Computed values

Br1 Fe1 Mn1 P1, atomically thin sheet
functional: LDA (VWN)
net magnetic moment μ: 0.90 μB per atom

Co2 Mn3 O5 in R3̄m, #166, -0.75% (112̄0) biaxial strain
functional: PBE
net magnetic moment μ: 1.83 μB per atom

Al2 Fe1 O6 Ru1 in C2/m, #12
functional: r²SCAN
net magnetic moment μ: 0.66 μB per atom

Bi1 Mg1 Mn1 in F4̄3m, #216
functional: PBEsol
net magnetic moment μ: 1.23 μB per atom

BaVS3 in P63/mmc, on the lattice of BaZrS3
functional: PBE
net magnetic moment μ: 0.20 μB per atom

Ba1 O6 Ru2 Sr1 in Imm2, #44, +1% (001) biaxial strain
functional: PBE
net magnetic moment μ: 0.39 μB per atom

full-Heusler Co₂FeAl
functional: r2SCAN+rVV10
net magnetic moment μ: 1.25 μB per atom
expt.: saturation moment per atom = 1.23 μB (L2_1)

Co1 F6 Hf1 in Fm3̄m, #225
functional: HSE06
net magnetic moment μ: 0.38 μB per atom

thiospinel zinc thiochromite, at the lattice parameters of ZnAl₂S₄
functional: PBEsol
net magnetic moment μ: 0.86 μB per atom
expt.: unstrained ZnCr2S4 (Fd-3m): saturation moment per atom = 0.8571 μB (single crystal, in a saturating field, 1.5 K, pulsed-field magnetisation)

L10 PtFe
functional: r²SCAN
net magnetic moment μ: 1.78 μB per atom
expt.: net moment = 1.7 μB/atom

ordered CoHg₀.₅Cd₀.₅ in Fm3̄m, #225
functional: revTPSS
remark: not the ground state
net magnetic moment μ: 0.00 μB per atom

Au1 Fe1 Se2 in R3m, #160
functional: revPBE
net magnetic moment μ: 0.98 μB per atom

Al3 Eu1 Ga1 in I4̄m2, #119, -1% (001) biaxial strain
functional: PBEsol
net magnetic moment μ: 1.39 μB per atom

Ba3 Fe4 Ge16 in I4/mmm, #139
functional: PBE
net magnetic moment μ: 0.07 μB per atom

Fe4 Ni1 in R3̄m, #166, at p = 6 GPa
functional: PBE
remark: doubtful
net magnetic moment μ: 1.23 μB per atom
expt.: Fe0.8Ni0.2 (alloy) at ambient pressure: saturation moment per atom = 2.22 μB

Au1 Mn2 Zn1 in P4/mmm, #123, +2% [110] uniaxial strain
functional: PBEsol
net magnetic moment μ: 0.00 μB per atom

Fe2 O1 Te1 in R3̄m, #166
functional: MS2
remark: not the ground state
net magnetic moment μ: 1.55 μB per atom

rutile vanadium(IV) oxide, +1% [100] uniaxial strain
functional: LDA
net magnetic moment μ: 0.28 μB per atom

Co1 Ir2 Ru3 in C2/m, #12, +1% (100) biaxial strain
functional: PBE
net magnetic moment μ: 0.12 μB per atom

Co2 Fe2 Mn1 Ni1 in P4/mmm, #123
functional: PBEsol
net magnetic moment μ: 2.15 μB per atom

Co1 Mo2 Ni2 in I4mm, #107
functional: r²SCAN
net magnetic moment μ: 0.42 μB per atom

Cs1 Mn1 P1 in P4/nmm, #129, ↑↓↑↓ spin stacking of (001) planes
functional: PBEsol
net magnetic moment μ: 0.00 μB per atom

ordered MnSe₀.₅Te₀.₅ in P6̄m2, #187, under uniaxial strain of -3.6% in the [0001] direction, other dimensions fixed
functional: AM05
net magnetic moment μ: 0.00 μB per atom

Fe1 Mn1 Ni6 in Fm3̄m, #225, -2.25% (001) biaxial strain
functional: PBE
net magnetic moment μ: 1.22 μB per atom